First-principles data

monoclinic MnFeP2S6 (C2, #5), uniaxial strain ε = +2.25% along [010]
functional: rev-vdW-DF2
net magnetic moment: 0.80 μB per atom

titanium aluminum carbide 312 MAX phase, biaxial ε∥ = +0.5%, (0001) plane
functional: GGA-PBEsol
strain normal to the (0001) plane: -0.236 %

rhombohedral ordered InP0.5As0.5 (R3m, #160)
functional: GGA-PBE
formation energy: -0.23 eV per atom

wurtzite zinc telluride (P6_3mc, #186), biaxial ε∥ = +1.6%, (0001) plane
functional: PET-OMat-S (machine-learned potential)
volume: 30.3 Å³ per atom
measured: unstrained ZnTe (P63mc): volume = 27.59 Å³/atom (diffraction)

rhombohedral InGa3AlP5 (R3m, #160), biaxial ε∥ = +1.5%, (0001) plane
functional: r²SCAN
volume: 21.9 Å³ per atom

monoclinic ordered Sn0.5Si0.5O2 (P2_1, #4)
functional: MACE-MPA-0+D3(BJ) (machine-learned potential)
remark: without LO-TO splitting
highest zone-center phonon frequency: 1041 cm⁻¹

monoclinic ordered Na0.5Li0.5C (C2/c, #15), biaxial ε∥ = +0.75%, (001) plane
functional: GGA-PBE
energy relative to the unstrained cell: 0.225 meV/atom
mean in-plane stress, positive in tension: 0.430 GPa

orthorhombic BaMgTi2O6 (Pmm2, #25)
functional: HSEsol
calculated smallest direct gap: 4.676 eV

orthorhombic TaNbW2Si8 (Cmm2, #35), Cmm2 atomic arrangement with 50% mixed pairs
functional: GGA-PBEsol
density of states within about 0.4 eV of the Fermi level: 0.247 states/eV per atom

orthorhombic La2Co2GaAs (Imm2, #44)
functional: GGA-PBEsol
density: 7.443 g/cm³
mean distance to the nearest neighbour: 2.573 Å
lattice constant a: 4.169 Å
lattice constant b: 4.177 Å
lattice constant c: 13.84 Å
mean distance from the Co site to its 3 nearest neighbours: 2.360 Å

hexagonal tungsten trisulfide (WS3) (P6/mmm, #191)
functional: DFT-LDA
density of states within about 0.4 eV of the Fermi level: 0.538 states/eV per atom

orthorhombic lanthanum indate
functional: GGA-PBE
volume: 14.5 Å³ per atom
measured: volume = 13.97 Å³/atom (295 K, diffraction)

Ti2CoCu (P4/mmm), +1% biaxial strain in the (100) plane
functional: DFT-LDA
calculated band gap: 0.00 eV

monoclinic MgPb4Se3Te2 (Cm, #8), +0.75% [100]/[010] shear strain
functional: HSE06@PBE
calculated band gap: 1.19 eV

orthorhombic GeV4C4Sn (Imm2, #44)
functional: GGA-PBE
remark: doubtful: it includes the strain energy of another functional's geometry
formation energy: 0.43 eV per atom

Hf5C4N (R-3m)
functional: r2SCAN+rVV10
density of states within about 0.2 eV of the Fermi level: 0.136 states/eV per atom

orthorhombic MoPtNi (Imm2, #44)
functional: SevenNet-0 (machine-learned potential)
volume: 13.9 Å³ per atom

cubic Ge3C5 (P-43m, #215)
functional: GGA-PBEsol
volume: 10.2 Å³ per atom

zincblende magnesium oxide
functional: PET-OMat-S (machine-learned potential)
bulk modulus: 113 GPa
measured: MgO (periclase, Fm-3m): bulk modulus = 163 GPa

Fe2CoPd (P4/mmm), -3% biaxial strain in the (001) plane
functional: vdW-DF-cx
net magnetic moment: 1.87 μB per atom

monoclinic H4MnO2Br2 (C2/m, #12), uniaxial strain ε = +3% along [010]
functional: r2SCAN+rVV10
remark: not the ground state; doubtful
mean electron effective mass: 1.92 electron masses

PbHgSe2, sheet, under an in-plane biaxial strain of -1.5%
functional: r²SCAN
hole mass (harmonic mean over directions): 0.138 m_e
energy relative to the unstrained cell: 3.902 meV/atom
mean in-plane stress, positive in tension: -1.020 N/m

orthorhombic ScGeSbTe4 (F222, #22)
functional: MS2
volume: 29.8 Å³ per atom

YOCl (P4/nmm)
functional: GGA-PBE
volume: 17.2 Å³ per atom
measured: volume = 16.75 Å³/atom (diffraction)